{"compound": "ScNaS2", "space_group": "R-3m", "method": "r2SCAN0", "calculated E_g (direct) [eV]": 4.714}
{"compound": "Mg3NSb", "space_group": "Pm-3m", "system": "(001) plane strained biaxially by +1.6%, remaining dimensions unchanged", "experiment": "Mg3NSb (Pm-3m): smallest direct gap 1.3 eV (film, 295 K, optical absorption onset)", "method": "vdW-DF-cx", "calculated E_g (direct) [eV]": 0.992}
{"compound": "delafossite CuAlO2", "space_group": "R-3m", "system": "under uniaxial strain of +0.8% in the [11-20] direction", "method": "DD-RSH-CAM", "calculated E_g (direct) [eV]": 5.308}
{"compound": "ZnSiN2", "space_group": "I-42d", "system": "(110) in-plane biaxial strain of +1%", "method": "HSE06", "calculated E_g (direct) [eV]": 4.792, "strain energy E_s [meV atom⁻¹]": 2.854, "mean biaxial stress (tension positive) [GPa]": 4.416}
{"compound": "ZrSn2O6", "space_group": "P-31m", "system": "at the lattice parameters of ZrGe2O6", "method": "evGW0@PBEsol", "calculated E_g (direct) [eV]": 7.282}
{"compound": "LaNbO4", "space_group": "C2/m", "experiment": "LaNbO4 (monoclinic fergusonite, C2/c): band gap 4.35 eV (powder, UV-vis diffuse reflectance)", "method": "LDA", "calculated E_g (direct) [eV]": 3.589}
{"compound": "Ag2CdSiSeTe3", "space_group": "Cm", "system": "(100) plane strained biaxially by -3.6%, remaining dimensions unchanged", "method": "HSE06", "calculated E_g (direct) [eV]": 1.381, "strain energy E_s [meV atom⁻¹]": 25.79, "mean biaxial stress (tension positive) [GPa]": -3.902}
{"compound": "Ba2SeH2", "space_group": "P-3m1", "system": "under 8 GPa pressure", "method": "HISS", "calculated E_g (direct) [eV]": 3.168}
{"compound": "SrPb2O2I2", "space_group": "C2/m", "system": "(001) in-plane biaxial strain of +1%", "method": "HSE06", "calculated E_g (direct) [eV]": 3.445}
{"compound": "Rb2LiAsF6", "space_group": "Fm-3m", "method": "DD-r2SCANH", "calculated E_g (direct) [eV]": 8.602}
{"compound": "MgTiN2", "space_group": "Pmmn", "method": "DD-RSH-CAM", "calculated E_g (direct) [eV]": 1.725}
{"compound": "La4O4TeS", "space_group": "Cmmm", "system": "(100) plane strained biaxially by +1.6%, remaining dimensions unchanged", "method": "B3PW91", "calculated E_g (direct) [eV]": 3.736}
{"compound": "Li2CaMgBr4Cl2", "space_group": "P1", "system": "-1% uniaxial strain along [010]", "method": "M11", "calculated E_g (direct) [eV]": 10.71}
{"compound": "K4CdAs2", "space_group": "R-3m", "method": "LAK", "calculated E_g (direct) [eV]": 1.080}
{"compound": "Hf3SnS8", "space_group": "P2", "method": "GW (G0W0 from HSE06)", "calculated E_g (direct) [eV]": 1.509}
{"compound": "TeBr3", "space_group": "Cm", "system": "under 2 GPa pressure", "method": "r2SCAN+D4", "calculated E_g (direct) [eV]": 2.357}